Calculations on ordered Sn0.25Ge0.375Si0.375 [Cm] (ε_[100] = -1.2%, uniaxial) with GFN1-xTB (tight binding) yield a cell volume per atom of 24.9 A^3/atom.

Calculations on Au3 K1 S2 [C2/m] with PBE yield a cell volume per atom of 28.3 A^3/atom.

Calculations on HfFeSb [Pmc21] with PBE yield a cell volume per atom of 17.9 A^3/atom.

Calculations on As4 Cs4 Ga1 V1 [I222] with PBEsol yield a cell volume per atom of 34.8 A^3/atom.

With PBE, we obtain for Hf1 S4 V1 [P-4m2] a cell volume per atom of 18.8 A^3/atom.

Calculations on Zn3HgSeTe3 [R3m] with Stillinger-Weber (force field) yield a cell volume per atom of 28.1 A^3/atom.

With CHGNet 0.3.0 (machine-learned potential), we obtain for ordered Cd0.25Mg0.75O [Pm] a cell volume per atom of 13.5 A^3/atom.

With r2SCAN, we obtain for Hf1 O6 Sn1 Sr2 [Fm-3m] a cell volume per atom of 13.7 A^3/atom.

Calculations on Au1 Te2 Tl1 [I-4m2] with PBEsol+D4 yield a cell volume per atom of 27.6 A^3/atom.

Calculations on Li6SnWS8 [P-42m] with RPBE yield a cell volume per atom of 30.2 A^3/atom.

With PET-OMat-S (machine-learned potential), we obtain for Pd1 Si3 Ti2 V2 [Pmmm] a cell volume per atom of 13.9 A^3/atom.

With GFN1-xTB (tight binding), we obtain for Mo3 Nb1 S8 [Imm2] a cell volume per atom of 17.3 A^3/atom.

With LDA, we obtain for Cu2 F1 N1 [P-4m2] (at 5 gigapascals) a cell volume per atom of 10.7 A^3/atom.

Calculations on C2 Mo1 Ta1 [P-6m2] (at 3 gigapascals) with PBE yield a cell volume per atom of 10.6 A^3/atom.

Calculations on Co4 Ge1 Pt1 [P-6m2] with MACE-MPA-0 (machine-learned potential) yield a cell volume per atom of 12.5 A^3/atom.

With LDA, we obtain for Cd1 I1 Sb1 Sn1 [Pmmn] (at 2 gigapascals) a cell volume per atom of 27.7 A^3/atom.

Calculations on AlVO4 (aluminum vanadate) [I-4m2] (under biaxial strain of +1% in the (100) plane) with PW91 yield a cell volume per atom of 10.6 A^3/atom.

Calculations on rock-salt lead sulfide [Fm-3m] (at 4 gigapascals) with PET-OMat-S (machine-learned potential) yield a cell volume per atom of 25.3 A^3/atom. Experimentally, PbS (Fm-3m) at ambient pressure has a volume of 25.86 Å³/atom (120 K, diffraction).

With SevenNet-0 (machine-learned potential), we obtain for wurtzite ZnTe [P63mc] a cell volume per atom of 29.6 A^3/atom. In experiments on it, the volume is 27.59 Å³/atom (diffraction).

Calculations on C1 N2 V1 W2 [P3m1] (at 2 gigapascals) with PBEsol yield a cell volume per atom of 11.5 A^3/atom.

Calculations on NiZnInBi [P3m1] (+1% biaxial strain in the (0001) plane) with PBEsol yield a cell volume per atom of 20.1 A^3/atom.

With PET-OMAD-S+D3(BJ) (machine-learned potential), we obtain for Hg2 Mg1 Se1 Te2 [P3m1] a cell volume per atom of 30.9 A^3/atom.

Calculations on Bi3 Sb1 Te6 [Cm] with PBE+D3(BJ) yield a cell volume per atom of 33.1 A^3/atom.

Calculations on O8 Si3 Zr1 [P3m1] with rigid-ion Morse (force field) yield a cell volume per atom of 20.5 A^3/atom.